{"formula": "Mn2MoN", "sg": "R3m", "case": "(11-20)-plane biaxial strain: -1%", "xc": "HISS", "magnetic moment per atom [Bohr magnetons per atom]": 1.37}
{"formula": "Co3PdNi4", "sg": "Pmm2", "xc": "PBEsol", "magnetic moment per atom [Bohr magnetons per atom]": 0.99}
{"formula": "Sm2CrMoO8", "sg": "I-4m2", "case": "+4.5% uniaxial strain along [001], other dimensions held", "xc": "HISS", "magnetic moment per atom [Bohr magnetons per atom]": 1.00}
{"formula": "NiCuIr", "sg": "Imma", "case": "at 4.5 GPa", "xc": "AM05", "magnetic moment per atom [Bohr magnetons per atom]": 0.18}
{"formula": "VO", "sg": "P-62m", "xc": "r²SCAN+SOC", "remark": "doubtful: the run may have ended in a false, metastable or unconverged electronic or spin state", "magnetic moment per atom [Bohr magnetons per atom]": 0.51}
{"formula": "MnFe3Al4", "sg": "P4/mmm", "xc": "LDA", "magnetic moment per atom [Bohr magnetons per atom]": 0.43}
{"formula": "CuGeF4", "sg": "C2/c", "case": "P = 9 GPa", "xc": "mBJ", "magnetic moment per atom [Bohr magnetons per atom]": 0.17}
{"formula": "FePt", "sg": "R-3m", "xc": "LDA (VWN)", "magnetic moment per atom [Bohr magnetons per atom]": 1.53, "experiment": "FePt (P4/mmm): saturation moment per atom 1.7 μB (magnetization)"}